Simulation summary

crystal  symmetry  system  functional  remark  result  experiment
CHf3N3V  Amm2, orthorhombic  -  MACE-MPA-0 (machine-learned potential)  without LO-TO splitting  top optical phonon 575 cm⁻¹  -
RbNaH2O2  Pm  -3% uniaxial strain along [001], other dimensions held  SevenNet-0 (machine-learned potential)  -  energy relative to the unstrained cell 1.622 meV/atom; uniaxial stress, positive in tension -1.048 GPa  -
NbWSe3Te  P3m1  -1.5% biaxial strain in the (0001) plane  r2SCAN+rVV10  -  density of states within about 0.2 eV of the Fermi level 0.626 states/eV per atom; energy relative to the unstrained cell 6.596 meV/atom; mean in-plane stress, positive in tension -3.011 GPa  -
CuPt-ordered AsGa2Sb  R3m, rhombohedral  -  DFT-PBE  -  volume 26.9 Å³ per atom  -
AsFe5Sn2  Pbam, orthorhombic  -  DFT-PBE  -  net moment 1.31 μB per atom  -
bcc antimony  -  -  SCAN  -  density of states within about 0.2 eV of the Fermi level 0.583 states/eV per atom; mean Fermi velocity 14.96 10⁵ m/s  -
Ga4S3Se  P3m1, trigonal  (0001) biaxial strain, ε = +1.5%  PBE+D3  -  mean electron mass 0.16 electron masses  -
NbS2Se2W  P3m1, trigonal  -  rev-vdW-DF2  -  lowest optical phonon at the zone centre (negative if imaginary) 23.68 cm⁻¹  -
NbO8Zr3  Pmm2, orthorhombic  -  DFT-PBE  -  volume 11.5 Å³ per atom  -
CsRbHfF6  P3m1  +3% uniaxial strain along [11-20], other dimensions held  DFT (r2SCAN)  -  calculated smallest direct gap 7.762 eV  -
Hf2SiN4  Cc  -  SevenNet-0 (machine-learned potential)  without LO-TO splitting  top optical phonon 851 cm⁻¹  -
silver sulphide  Fm-3m, cubic  -  DFT-PBEsol  -  calculated band gap 0.00 eV  Ag2S (α, P21/c): band gap 0.9 eV (bulk, approximate value)
B5InN6  P-62m, hexagonal  -  HSE06@PBE  -  calculated band gap 4.66 eV  -
AgIrTi6  Pm-3, cubic  -  DFT-PBEsol  -  energy of formation -0.30 eV per atom  -
CrHf4N6Nb  P-3m1, trigonal  uniaxial [0001] strain of -1.2%  r2SCAN+rVV10  -  density of states within about 0.4 eV of the Fermi level 0.292 states/eV per atom; spin polarisation near the Fermi level -6.63 %; largest spin moment on one atom 2.085 μB  -
CdMg4O6Zn  Pm, monoclinic  (001) biaxial strain, ε = -1%  DFT-PBEsol  doubtful  hole mass (harmonic mean over directions) 1.508 m_e  -
CoSb2Te4  -  sheet, +1.5% biaxial strain in its plane  DFT-PBEsol  -  net moment 0.16 μB per atom  -
Ag2Sc  I4/mmm, tetragonal  uniaxial [110] strain of +1.5%  PET-OMat-S (machine-learned potential)  -  energy relative to the unstrained cell 1.673 meV/atom; uniaxial stress, positive in tension 1.909 GPa  -
Ag2In  P6_3/mmc, hexagonal  P = 6 GPa  DFT-PBEsol  -  density of states within about 0.2 eV of the Fermi level 0.225 states/eV per atom  -
HfSi8TiZr2  Cm, monoclinic  -  PET-MAD-S 1.6 (machine-learned potential)  -  energy of formation -0.59 eV per atom  -
tantalum disulfide  -  free-standing 2D crystal, biaxial strain ε_∥ = +4%  DFT-PBE  without LO-TO splitting  top optical phonon 376 cm⁻¹  -
AlGa3O6  R3, rhombohedral  (0001) biaxial strain, ε = +3%  DFT-PBE  -  volume 10.2 Å³ per atom  -
O3SnZr  R3m, rhombohedral  (0001) biaxial strain, ε = -0.5%  DFT-PBEsol  -  lattice constant a 5.855 Å; lattice constant c 7.276 Å; density 5.948 g/cm³; mean distance to the nearest neighbour 2.061 Å; shortest distance from O to its first shell of neighbours 2.019 Å; longest distance from O to its first shell of neighbours 2.228 Å  -
Ti2V2S7Se  Pm  -  optB88-vdW  doubtful: it includes the strain energy of another functional's geometry  energy of formation -1.20 eV per atom  -
zirconium nitride  P6_3/mmc, hexagonal  -  DFT (LDA)  -  volume 11.6 Å³ per atom  ZrN (Fm-3m): volume 11.99 Å³/atom (diffraction)
Fe4GeO8  P-1  -  PBE+U  -  largest spin moment on one atom 4.290 μB  -
Cd2MgSe4Zn  I-4, tetragonal  (001) biaxial strain, ε = -1.2%  DFT-PBE  -  strain normal to the (001) plane 1.605 %  -
delafossite copper tantalum nitride  -  (10-10) biaxial strain, ε_∥ = +1.6%, ε_⊥ = 0  RPBE+U  -  calculated smallest direct gap 1.300 eV  -
A15 AlV3  -  -  DFT-PBEsol  -  density 5.563 g/cm³; mean distance to the nearest neighbour 2.446 Å; lattice constant a 4.752 Å; mean distance from the V site to its 14 nearest neighbours 2.762 Å  a = 4.83 Å (X-ray powder diffraction)
In2SeTe  -  free-standing 2D crystal  DFT (LDA)  -  calculated smallest direct gap 1.307 eV  -
H2KNaTe2  Pm, monoclinic  uniaxial [010] strain of +3.6%  WC  -  hole mass (harmonic mean over directions) 0.533 m_e; energy relative to the unstrained cell 0.591 meV/atom; uniaxial stress, positive in tension 0.041 GPa  -
GeNi4Si3  R3, rhombohedral  -  PET-OMat-S (machine-learned potential)  -  bulk modulus 163 GPa  -